Calculated properties

Ge6SiC (P3m1), under biaxial strain of -3.6% in the (0001) plane, other dimensions fixed / TPSS / calculated band gap 0.00 eV
B2 CaTe / r²SCAN50 / volume 29.9 Å³ per atom [measured: CaTe (Fm-3m): volume 31.93 Å³/atom (diffraction)]
Mo2VTi2 (R-3m), at p = 4 GPa / GGA-PBEsol / volume 14.7 Å³ per atom
YHBrI (P-3m1) / rev-vdW-DF2 / energy of formation -1.62 eV per atom
In3Y2Ce (P4/mmm) / HISS / calculated band gap 0.00 eV
SnFe3Se2 (P6_3/mmc) / HSE / density of states within about 0.4 eV of the Fermi level 0.203 states/eV per atom / spin polarisation near the Fermi level -19.74 % / largest spin moment on one atom 3.247 μB
Ta5Cr4Mo (P4/mmm) / r²SCAN / density 13.33 g/cm³ / mean distance to the nearest neighbour 2.685 Å / lattice constant a 3.111 Å / lattice constant c 15.55 Å / mean distance from the Cr site to its 8 nearest neighbours 2.680 Å
SnGa3Ag12 (P4/mmm) / PET-OMat-S (machine-learned potential) / bulk modulus 78 GPa
AlIn2P3 (C2/m) / GGA-PBEsol / reflectance at 589 nm 57.08 % / refractive index at 589 nm 4.403 / extinction coefficient at 589 nm 3.441 / refractive index at 193 nm 0.869 / extinction coefficient at 193 nm 2.553
C26H17F2NO4 (P-1), at p = 6 GPa / r²SCAN+D3(BJ) / volume 7.8 Å³ per atom [measured: C26H17F2NO4 (P-1) at ambient pressure: volume 10.11 Å³/atom (173 K, diffraction)]
MnTiSe4 (P2/m) / MVS / net moment 0.51 μB per atom
YLu3O6 (R-3), constrained to the Lu3ScO6 lattice / r²SCAN / mean electron mass 0.44 electron masses
ordered Ba1.5Ca0.5Ti2O5 (I4/mmm) / rMS-RPBEl / density of states within about 0.4 eV of the Fermi level 0.303 states/eV per atom / spin polarisation near the Fermi level 15.17 % / largest spin moment on one atom 0.256 μB
MnNi10 (C2/m), +2.4% uniaxial strain along [010] / r²SCAN / net moment 0.94 μB per atom
RuHf2Ge (P2_1/m) / HISS / volume 18.3 Å³ per atom
HfSc5N6 (C2/m), uniaxial strain ε = -0.5% along [100] / r²SCAN / lattice constant a 5.493 Å / lattice constant b 9.566 Å / lattice constant c 5.521 Å / density 5.914 g/cm³ / mean distance to the nearest neighbour 2.230 Å / shortest distance from Hf to its first shell of neighbours 2.214 Å